DFT results

formula, space group, case, expt., method, bulk modulus [GPa]
α-germanium monotelluride, No. 160, +1% isotropic strain within the (0001) plane, unstrained GeTe (R3m): bulk modulus = 35 GPa (synchrotron powder XRD in a diamond anvil cell), GGA-PBEsol, 42
alpha-molybdenum diboride, -, pressure: 20 GPa, "MoB2 (P6/mmm): bulk modulus = 317 GPa (powder, synchrotron XRD in a diamond anvil cell to 32.1 GPa)", GGA-PBEsol, 399
MgO, Fm-3m, -, "bulk modulus = 160 GPa (periclase, single crystal, 298 K, adiabatic)", GGA-PBEsol, 161
antiperovskite Ti3InC, Pm-3m, -, -, rev-vdW-DF2, 152
cubic ordered SrSe0.25S0.75, No. 221, -, -, GGA-PBEsol, 51
scheelite-type hafnium orthosilicate, No. 88, -, -, GGA-PBEsol, 257
zinc-blende ZnS, No. 216, shear strain of +6.75% between the [001] and [110] directions, "unstrained ZnS (sphalerite, F-43m): bulk modulus = 77.1 GPa (298 K, adiabatic)", GGA-PBEsol, 79
tetragonal Sc2NiPdSb2, No. 115, -, -, PET-OMAD-S (machine-learned potential), 104
rock-salt calcium sulphide, No. 225, +2.4% isotropic strain within the (001) plane, "unstrained CaS (Fm-3m): bulk modulus = 56.7 GPa (298 K, isothermal)", GGA-PBEsol, 52
cubic magnesium silicide, No. 225, -, bulk modulus = 57 GPa, GGA-PBEsol, 57
hexagonal BeTaSi, No. 194, -, -, LDA, 200
rhombohedral aluminium carbide, -, pressure: 20 GPa, Al4C3 (R-3m) at ambient pressure: bulk modulus = 233 GPa, GGA-PBEsol, 239
cubic MoCoAgCu, No. 216, -, -, GGA-PBEsol, 204
Be5Pt, F-43m, -, -, GGA-PBEsol, 175
tetragonal BaMgS2, No. 123, -, -, GGA-PBEsol, 54
cubic ordered ScZn0.5Cd0.5, No. 225, -, -, PET-OMAD-S (machine-learned potential), 72
zinc-blende CdTe, F-43m, +2.4% uniaxial strain along [110], "unstrained CdTe (zincblende, F-43m): bulk modulus = 42.4 GPa", GGA-PBEsol, 40
tetragonal ordered Mg0.5Hg0.5S, No. 115, [001] axis strained uniaxially by -2%, -, GGA-PBEsol, 59
rock-salt rubidium iodide, -, -, "bulk modulus = 11.09 GPa (rock salt, single crystal, 298 K, adiabatic, ultrasonic pulse)", LDA, 15
hexagonal molybdenum phosphide, -, -, "bulk modulus = 213 GPa (WC-type hexagonal, powder, 300 K, high-pressure synchrotron XRD)", PET-OMAD-S (machine-learned potential), 218
CsCl-type PdMg, -, -, -, GGA-PBEsol, 104
tetragonal B2NP, No. 115, -0.5% isotropic strain within the (001) plane, -, GGA-PBEsol, 243
zinc(II) selenide, -, +2% isotropic strain within the (001) plane, unstrained ZnSe (F-43m): bulk modulus = 64 GPa, GGA-PBEsol, 61
tetragonal ordered Zn0.5Cd0.5Te, No. 115, -, -, LDA, 50